{"compound": "Ni1 Pt4 Ru1 Si4", "space_group": "Amm2", "system": "+1% [100] uniaxial strain", "method": "r²SCAN", "volume [Å³ per atom]": 14.3}
{"compound": "Mg2 Mn1 S6 Sc2", "space_group": "C2/m", "method": "PBEsol", "net spin moment [Bohr magnetons per atom]": 0.45}
{"compound": "Cu2Ga2S5", "space_group": "P63/mmc", "method": "rev-vdW-DF2", "volume [Å³ per atom]": 18.7}
{"compound": "V", "space_group": "Im-3m", "system": "+1.5% uniaxial strain along [111]", "method": "HISS", "density of electronic states g(E) within roughly 0.2 eV on either side of the Fermi level [states/eV per atom]": 1.258, "⟨vF⟩ [10⁵ m/s]": 5.318, "energy relative to the unstrained structure [meV atom⁻¹]": -2.703, "uniaxial stress (+ tensile, − compressive) [GPa]": -3.227}
{"compound": "Ir1 Pt5 Ta1 W1", "space_group": "Amm2", "method": "HSE06", "ΘD (elastic) [K]": 318.3}
{"compound": "CaPbCu4O6", "space_group": "P21/m", "method": "r²SCAN", "remark": "doubtful: the k-mesh, or the interpolation on it, may be too coarse", "Voigt–Reuss–Hill shear modulus [GPa]": 23.91, "aggregate Young's modulus Y (VRH) [GPa]": 64.19}
{"compound": "Ga1 In2 Zr3", "space_group": "P4/mmm", "system": "-0.75% [100] uniaxial strain", "method": "r²SCAN", "volume [Å³ per atom]": 20.8}
{"compound": "Kr", "space_group": "Fm3̄m", "system": "pressure: 4.5 GPa", "method": "HSE06+D3", "remark": "doubtful", "hole effective mass mh* harmonically averaged over directions [m0]": 1.126}
{"compound": "C6H10S2", "space_group": "P21/c", "system": "-0.75% biaxial strain in the (001) plane", "method": "HSE06+D3", "calculated minimum vertical band gap [eV]": 4.696, "hole effective mass mh* harmonically averaged over directions [m0]": 1.393}
{"compound": "Au3 Ni5", "space_group": "I4̄m2", "system": "spin-polarized, FM", "method": "r²SCAN", "volume [Å³ per atom]": 13.2}
{"compound": "F4 Nb1", "space_group": "I4/mmm", "system": "biaxially strained by +1% in the (001) plane", "method": "r²SCAN+D3(BJ)", "strain component in the direction normal to (001) [%]": -0.086}
{"compound": "Rh2Cu2Zn", "space_group": "R-3m", "method": "PET-OMat-S (machine-learned potential)", "remark": "without LO-TO splitting", "maximum zone-center phonon frequency (no LO-TO splitting) [cm^-1]": 234}
{"compound": "Mn1 Ni1 O8 Se2", "space_group": "P3̄m1", "method": "HSE12s", "remark": "not the ground state", "average electron effective mass [m0]": 0.41}
{"compound": "Ni1 O1", "space_group": "R3̄m", "system": "-0.75% [11̄00] uniaxial strain", "method": "PBEsol+U", "remark": "doubtful", "average electron effective mass [m0]": 1.12}
{"compound": "Mg2 Pb2 S1 Se3", "space_group": "P3m1", "method": "r²SCAN", "hole effective mass mh* harmonically averaged over directions [m0]": 0.609}
{"compound": "InGa3P4", "space_group": "P3m1", "system": "-3% biaxial strain in the (10-10) plane", "method": "LDA", "calculated Eg [eV]": 0.46}
{"compound": "O6 Sr1 Ta2", "space_group": "C2/m", "system": "biaxially strained by +0.5% in the (100) plane", "experiment": "unstrained O6 Sr1 Ta2 (orthorhombic, Pnma): band gap = 4.4 eV", "method": "r²SCAN", "calculated minimum vertical band gap [eV]": 4.610}
{"compound": "Ag1 Cu1", "space_group": "P2₁/m", "system": "uniaxial [001] strain of +1.5%, laterally clamped", "method": "PBEsol", "calculated Eg [eV]": 0.00}
{"compound": "Br6 Ge1 Sr1", "space_group": "R3̄m", "method": "HSE06", "remark": "doubtful: it relaxed to a cell whose proportions differ from the given one's by over 8%", "volume [Å³ per atom]": 42.6}
{"compound": "W2Mo2SSe7", "space_group": "P3m1", "method": "r²SCAN+rVV10", "volume [Å³ per atom]": 20.4}
{"compound": "Ba1 Ni1 O6 Sr1 V1", "space_group": "F4̄3m", "method": "HSE06", "net spin moment [Bohr magnetons per atom]": 0.10}
{"compound": "Mo3Pt2Cu3", "space_group": "R32", "method": "r²SCAN-L", "remark": "doubtful: it includes the strain energy of another functional's geometry", "E_f [eV atom⁻¹]": 0.12}
{"compound": "gupeiite (Fe₃Si)", "system": "-2.4% [001] uniaxial strain", "experiment": "unstrained Fe3Si (Fm-3m): saturation moment per atom = 1.2 μB (saturation magnetization)", "method": "r²SCAN", "net spin moment [Bohr magnetons per atom]": 1.69}
{"compound": "Al7 P4 Sb3", "space_group": "R3", "method": "r²SCAN", "average electron effective mass [m0]": 0.32}
{"compound": "Co3 Cu1 Pt3", "space_group": "Cm", "method": "PBEsol", "lowest optical phonon frequency at Γ (imaginary shown as negative) [cm^-1]": 80.66}
{"compound": "F2 Fe1 O8 Sb2 V1", "space_group": "P1̄", "system": "using the FeVP₂O₈F₂ cell parameters", "method": "GAM", "maximum local spin moment [Bohr magnetons]": 3.130}
{"compound": "Hf2RhAu3", "space_group": "P4mm", "method": "OFR2", "volume [Å³ per atom]": 17.4}
{"compound": "Hf1 S2 Ta1 Te2", "space_group": "P3m1", "method": "r²SCAN+rVV10", "density of electronic states g(E) within roughly 0.2 eV on either side of the Fermi level [states/eV per atom]": 0.523}
{"compound": "O", "space_group": "P4₂/mnm", "system": "pressure: 3 GPa", "method": "r²SCAN", "net spin moment [Bohr magnetons per atom]": 1.00}
{"compound": "Ge1 H2 Sr3", "space_group": "Cmcm", "method": "PBEsol", "bulk elastic modulus [GPa]": 30}
{"compound": "Bi1 O6 Sr1 Ta1", "space_group": "P312", "method": "HSE06", "E_f [eV atom⁻¹]": -2.20}
{"compound": "GaSb2Se", "space_group": "C2/m", "method": "LDA", "remark": "doubtful: it includes the strain energy of another functional's geometry", "E_f [eV atom⁻¹]": -0.13}